Crystal & Space group & Method & Result & experiment \\
\hline
RhMn$_2$I$_6$ & C2/m, #12 & HSE & theoretical bandgap energy 1.1 eV & - \\
RuMoV$_4$ & P4/mmm, #123 & r²SCAN & K$_0$ 237 GPa & - \\
C15H16ClNO2S & P-1 & r2SCAN+rVV10 & shortest H–N bond length 1.02 Å; shortest C–H bond length 1.08 Å; d$_{NN}$(C–C) 1.39 Å; shortest O–S bond length 1.43 Å; shortest C–Cl bond length 1.73 Å & - \\
PuSr$_2$KBr$_8$ & P2/m, #10 & r2SCAN+rVV10 & volume magnetization μ$_{0M}$ 0.13 T & - \\
CdRb$_2$AsH & P2$_1$/m, #11 & r2SCAN+rVV10 & EFG V$_{zz}$ (Cd) 27.7 ×10²¹ V/m²; Cd quadrupolar asymmetry parameter η$_Q$ 0.20; EFG V$_{zz}$ (As) 8.32 ×10²¹ V/m²; As quadrupolar asymmetry parameter η$_Q$ 0.95; magnitude of e²qQ/h at the As site 62.5 MHz; highest pure quadrupole resonance frequency of arsenic 35.7 MHz & - \\
SnY$_4$TeSe$_2$ & P2/m, #10 & r2SCAN+rVV10 & average Bader volume of Y 16.7 Å^3; average Bader volume of Sn 40.2 Å^3; average Bader volume of Te 39.5 Å^3; average Bader volume of Se 33.1 Å^3 & - \\
Ru$_5$TaSc$_2$Si$_2$ & P4/mbm, #127 & r²SCAN & reflection dip wavelength λ$_{dip}$ 690 nm; R at the reflectance dip 46 % & - \\
Sn$_{13}$Y$_5$ & Immm, #71 & r²SCAN & lightness (L*) 84; colour parameter a* 1; yellowness (b*) 2; C*$_{ab}$ 2 & - \\
Bi$_3$Y & Pmm2, #25 & r2SCAN+rVV10 & heat of formation -0.5 eV atom⁻¹ & - \\
C$_2$H$_{20}$CuLi$_2$N$_6$O$_{22}$P$_6$ & P$\bar{1}$, #2 & r2SCAN+U+rVV10 & average Bader volume of Li 3.0 Å^3; average Bader volume of Cu 8.9 Å^3; average Bader volume of C 4.3 Å^3; average Bader volume of P 2.9 Å^3; average Bader volume of O 16.9 Å^3; average Bader volume of N 16.9 Å^3 & - \\
BaSrNi & P21/m & r2SCAN+rVV10 & stiffness coefficient c$_{44}$ 4.0 GPa; stiffness coefficient c$_{55}$ 1.6 GPa; stiffness coefficient c$_{66}$ 8.4 GPa; stiffness coefficient c$_{15}$ 3.2 GPa; stiffness coefficient c$_{25}$ 3.4 GPa; stiffness coefficient c$_{35}$ -2.8 GPa & - \\
BiAgCl$_4$ & C2/c, #15 & r2SCAN+rVV10 & E$_{hull}$ 32 meV per atom; cohesive energy E$_c$ 2.84 eV atom⁻¹; ρ$_{calc}$ 4.49 g/cm^3; formation energy with SOC -0.940 eV atom⁻¹ & - \\
BaAgMgCl6 & C2 & r2SCAN+rVV10 & mean atomic volume 28 A^3/atom & - \\
In$_2$Ba$_2$Sb$_3$ & C2/m, #12 & r2SCAN+rVV10 & Ba 5p PDOS per atom integrated over occupied states 6.0; occupied Ba 5p band center relative to the Fermi level -14.04 eV; In 5s PDOS per atom integrated over occupied states 1.3; occupied In 5s band center relative to the Fermi level -5.53 eV; In 5p PDOS per atom integrated over occupied states 1.9; Sb 5s PDOS per atom integrated over occupied states 1.7 & - \\
TlLiNa$_2$Br$_4$ & Cmcm, #63 & r2SCAN + spin-orbit coupling & VB spin splitting 0.00 meV; valence-band spin-splitting constant 0.00 eV Å; spin splitting Δ$_{CB}$ 0.00 meV; spin-splitting parameter α of the conduction band 0.00 eV Å & - \\
Pt$_4$Cu$_3$YO$_{12}$ & Im$\bar{3}$, #204 & r2SCAN+U & total magnetic moment per atom 0.1 μ_B/atom & - \\
Zr3Rh2Sn3 & P-62m & r²SCAN & R(450 nm) 54 %; R(550 nm) 52 %; R(633 nm) 52 %; R(650 nm) 52 % & - \\
C$_7$H$_{11}$ClCuN$_2$O & P$\bar{1}$, #2 & r2SCAN+rVV10 & mean atomic volume 9 A^3/atom & volume = 9.98 Å³/atom (293 K, diffraction) \\
BiCa$_2$Sb$_2$ & P4/mbm, #127 & r2SCAN+rVV10 & 3d-projected local density of states at the Fermi level per eV per calcium atom 0.25; 6s-projected local density of states at the Fermi level per eV per bismuth atom 0.076; 6p-projected local density of states at the Fermi level per eV per bismuth atom 0.23; 5s-projected local density of states at the Fermi level per eV per antimony atom 0.015; 5p-projected local density of states at the Fermi level per eV per antimony atom 0.86 & - \\
Pd$_5$Ir & P$\bar{6}$m2, #187 & r²SCAN & mean atomic volume 15 A^3/atom & - \\
PtGeS3 & C2/m & r2SCAN+rVV10 & average electron effective mass 0.39 m_e & - \\
Ni$_3$LiNa$_2$O$_6$ & P$\bar{1}$, #2 & r2SCAN+U & Ni 3d PDOS per atom integrated over occupied states 8.1; band center ε_3d − E$_{VBM}$ of occupied Ni states -3.60 eV; O 2p PDOS per atom integrated over occupied states 5.1; band center ε_2p − E$_{VBM}$ of occupied O states -3.22 eV & - \\
SrPd4In2 & I4/mcm & r²SCAN & N(E$_F$) 0.42 per eV per atom & - \\
ZnFe$_4$Zr$_5$ & P4/mmm, #123 & r²SCAN & Zr 4d PDOS per atom integrated over occupied states 3.2; occupied Zr 4d band center relative to the Fermi level -2.02 eV; Fe 3d PDOS per atom integrated over occupied states 6.9; occupied Fe 3d band center relative to the Fermi level -1.62 eV; Zn 3d PDOS per atom integrated over occupied states 9.9; occupied Zn 3d band center relative to the Fermi level -7.24 eV & - \\
Li4PdSbO6 & C2 & r²SCAN & effective mass of holes in the b direction 5.0 m_e; hole effective mass at 19° from the c* axis 7.6 m_e; m$_h$* (19° from a) 18 m_e & - \\
Cr$_2$GaFrO$_8$ & P$\bar{3}$, #147 & r2SCAN+U & average Bader volume of Fr 38.7 Å^3; average Bader volume of Ga 6.8 Å^3; average Bader volume of Cr 7.3 Å^3; average Bader volume of O 16.6 Å^3 & - \\
C8H6Br2Cl2CuN4 & P21/c & r2SCAN+rVV10 shifted to the HSE06 gap & theoretical absorption onset relative to the band gap 0.09 eV; direct absorption edge (α = 10 μm⁻¹) 4.18 eV; α$_{direct}$ at λ = 589 nm 0.00 per μm; η$_{max}$ of an ideal 0.5 μm thick solar cell (direct transitions only) 6.6 % & - \\
Pt$_6$FeV$_2$ & P$\bar{6}$2m, #189 & r²SCAN & theoretical bandgap energy 0.0 eV & - \\
MgGeP2 & I-42d & r²SCAN & density-of-states mass of conduction electrons 0.77 m_e; N$_C$ (300 K) 1.7e+19 cm⁻³; energy separation to the next conduction band 0.00 eV; m$_h$* 0.49 m_e; hole DOS mass m$_{dh}$ 0.48 m_e; valence band effective density of states N$_v$ at 300 K 8.2e+18 cm⁻³ & - \\
BiIn$_2$IrLa & P4/mmm, #123 & r2SCAN+rVV10 & mean atomic volume 29 A^3/atom & - \\
GaNa$_3$K$_6$Sb$_4$ & P6$_3$/mmc, #194 & r²SCAN & r²SCAN energy gap without spin-orbit interaction 1.18 eV & - \\
V2SbO6 & P42nm & r2SCAN+U & average QTAIM charge of V 2.14 e; average QTAIM charge of Sb 3.08 e; average QTAIM charge of O -1.23 e & - \\